Calculated properties

BaTi4O9 [Pmmn, #59] by revPBE => electronic dielectric constant 5.60
SmNbO4 [C2/c] by LDA => electronic dielectric constant 4.98
fluorite-type SrCl2 [Fm-3m] by RPBE => electronic dielectric constant 2.75 [expt.: electronic permittivity = 2.86 (single crystal, 300 K, from classical oscillator fit to measured reflectivity, far-infrared reflectivity)]
double perovskite Ba2CoWO6 by PBEsol+U (remark: on the crystal relaxed again in that, with a U of 3.32 eV on Co and 6.2 eV on W) => electronic dielectric constant 5.30
Na2W2O7 [Cmce] by r2SCAN+D3 => electronic dielectric constant 3.13
rock-salt BaSe [Fm-3m, #225], on the r2SCAN+rVV10 structure by r2SCAN with spin-orbit coupling, by independent particles and with the shift to HSE06's gap => electronic dielectric constant 4.76 [expt.: electronic permittivity = 4.9 (rock-salt)]
chalcopyrite ZnSnP2 [I-42d, #122] by r2SCAN+D3 => electronic dielectric constant 10.5 [expt.: electronic permittivity = 8.08 (chalcopyrite, 300 K)]
NdAlO3 [R-3c, #167] by r2SCAN => electronic dielectric constant 4.24
tetragonal CdP2 by r2SCAN => electronic dielectric constant 8.91 [expt.: CdP2 (tetragonal): electronic permittivity = 8.1 (single crystal, in the basal plane, 300 K, infrared reflectivity oscillator fit)]
double perovskite Ba2GdNbO6 [I4/m, #87] by PBE0 => electronic dielectric constant 4.24
rock-salt NaCl by HSE06+D3 => electronic dielectric constant 2.44 [expt.: electronic permittivity = 2.33 (square of refractive index)]
zinc-blende InP [F-43m, #216] by PBEsol => electronic dielectric constant 11.6 [expt.: electronic permittivity = 9.6 (table mostly at 300 K)]
scheelite LiGdF4, on the r2SCAN+D4 structure by HSE06 (remark: on the structure from r²SCAN+D4) => electronic dielectric constant 2.23
wurtzite ZnO [P63mc] by r2SCAN => electronic dielectric constant 4.31 [expt.: electronic permittivity = 3.75 (wurtzite)]
chalcopyrite CdGeAs2, on the r2SCAN+rVV10 structure by r2SCAN+rVV10 with independent particles and G0W0's gap => electronic dielectric constant 13.7 [expt.: electronic permittivity = 12.867 (chalcopyrite, along c)]
BaTm2ZnO5 [Pnma, #62] by B3LYP => electronic dielectric constant 3.93
m-GaTe by r2SCAN => electronic dielectric constant 7.82 [expt.: electronic permittivity = 6.2]
BaCoF4 [Cmc21], on the r2SCAN+U structure by HSE06 (remark: on the structure from r²SCAN+U) => electronic dielectric constant 2.36
Mg4Nb2O9 [P-3c1, #165] by r2SCAN0 => electronic dielectric constant 3.49
brucite Mg(OH)2 [P-3m1, #164] by r2SCAN0 => electronic dielectric constant 2.38 [expt.: electronic permittivity = 2.5 (brucite, single crystal, along c, square of measured refractive index)]
perovskite KZnF3 [Pm-3m, #221] by r2SCAN => electronic dielectric constant 2.27 [expt.: electronic permittivity = 2.17 (single crystal, infrared reflectivity at room temperature)]
BaGd2ZnO5 [Pnma, #62] by revPBE+D3 => electronic dielectric constant 4.81
LiNb3O8 [P21/c, #14], on the r2SCAN+rVV10 structure by r2SCAN => electronic dielectric constant 5.20
cubic perovskite SrGeO3 by r2SCANh => electronic dielectric constant 3.99
double perovskite La2MgTiO6 by r2SCAN => electronic dielectric constant 4.78
orthoferrite TmFeO3, on the r2SCAN+rVV10 structure by HSE06 (remark: on the structure from r²SCAN+rVV10) => electronic dielectric constant 4.94
bismuthinite (Bi2S3) [Pnma, #62] by revPBE (remark: it relaxed far from the starting structure) => electronic dielectric constant 7.13 [expt.: electronic permittivity = 10.9 (orthorhombic)]
zabuyelite (Li2CO3) by BLYP => electronic dielectric constant 2.34
Bi4O3(BO3)2 [P21/c, #14], on the r2SCAN+rVV10 structure by r2SCAN => electronic dielectric constant 5.06
3C-SiC [F-43m, #216] by r2SCAN+D3 => electronic dielectric constant 6.50 [expt.: electronic permittivity = 6.52]
fergusonite LaNbO4 by r2SCAN => electronic dielectric constant 4.41
cubic Sc2O3, on the r2SCAN structure by r2SCAN with independent particles and HSE06's gap => electronic dielectric constant 3.91 [expt.: electronic permittivity = 3.96 (square of refractive index)]